Computed values

Formula	Symmetry	Case	Theory	Result	experiment
orthorhombic Sr2IrSn6	Amm2	193Ir Mössbauer parameters	r2SCAN	δ(Ir) relative to metallic Ir -0.32 mm/s	-
C20H10CoN12	P-1	-	r2SCAN+rVV10	volume 11.4 Å3/atom	volume = 12.17 Å³/atom (298 K, diffraction)
orthorhombic KLiPuS3	Cmcm	-	r2SCAN	μ_0M_s 0.32 T	-
orthorhombic La2Cu2Si	Cmmm	-	r2SCAN	first-neighbor distance r(Cu–Cu) 2.50 Å; shortest Cu–Si distance 2.63 Å; shortest La–Cu distance 3.08 Å	-
orthorhombic SrCaMgSbAs	Cmc2_1	-	HSE06	computed VBM–CBM gap 1.55 eV	-
VMn3Ir4	Pmmm	-	r2SCAN	3d-projected local density of states at the Fermi level per eV per vanadium atom 0.89; 3d-projected local density of states at the Fermi level per eV per manganese atom 0.32; 5d-projected local density of states at the Fermi level per eV per iridium atom 0.49	-
C15H13IN2OS	P-1	-	r2SCAN+rVV10 shifted to the HSE06 gap	principal refractive index at 589 nm (40° from b) 1.63; 589 nm refractive index for polarization 32° off the c-axis 2.08; 589 nm refractive index along an indicatrix axis inclined at 50° to a 2.15	-
orthorhombic Na2BaNb2O7	Imm2	-	r2SCAN	formation energy -2.82 eV per atom	-